Calculated properties

- monoclinic ZnSnO2 (space group P21/m): PBEsol a-axis length 4.800 Å, b-axis lattice constant 3.412 Å, unit cell dimension c 7.372 Å, density ρ 6.037 g/cm3, mean nearest-neighbour distance 2.043 Å, conventional-cell β 100.1 degrees
- tetragonal Zr2HfO6 (space group I4/mmm), at 6 GPa: PET-OMat-S (machine-learned potential) average volume per atom 11 Å3/atom
- rhombohedral Cd2SeTe (space group R3m), -3% biaxial strain in the (0001) plane: bond-order (force field) average volume per atom 30 Å3/atom
- tetragonal InSb (space group P4/mmm): MACE-MPA-0 (machine-learned potential) (remark: without LO-TO splitting) maximum zone-center phonon frequency (no LO-TO splitting) 77 1/cm [experiment: InSb (zincblende, F-43m): highest zone-centre phonon = 179.6 cm⁻¹ (300 K, polarized micro-Raman)]
- hexagonal Ni6PSn2 (space group P-62m): LDA DOS at E_F 0.236 states/eV per atom
- Au2In3Sb (space group R3m): PBE average volume per atom 26 Å3/atom
- Ta2AuLi (space group Pmmm): MACE-MPA-0 (machine-learned potential) lowest zone-center optical phonon frequency (negative if imaginary) 35.41 1/cm
- WSe2, freestanding sheet: PBE electron affinity χ 3.4 eV
- hexagonal Zr4Al3 (space group P6/mmm), -2.4% biaxial strain in the (0001) plane: LAK density of states within about 0.2 eV of the Fermi energy 0.468 states/eV per atom
- romarchite (SnO), -0.8% biaxial strain in the (001) plane: PBE+D3(BJ) (remark: without LO-TO splitting) maximum zone-center phonon frequency (no LO-TO splitting) 466 1/cm
- Mo: PBE c44 102.4 GPa, ν (Hill average) 0.300, polycrystalline longitudinal sound velocity 6.428 km/s, S-wave velocity of the polycrystalline material 3.436 km/s, Debye temperature from elastic constants 455.8 K [experiment: C44 = 110 GPa (bcc), Poisson's ratio = 0.307, longitudinal speed of sound = 6.44 km/s (polycrystal), transverse speed of sound = 3350 m/s (bcc), Debye temperature = 380 K (bcc, mean value)]
- GeSb2Se4, sheet: PBEsol (remark: doubtful) electron affinity χ 5.7 eV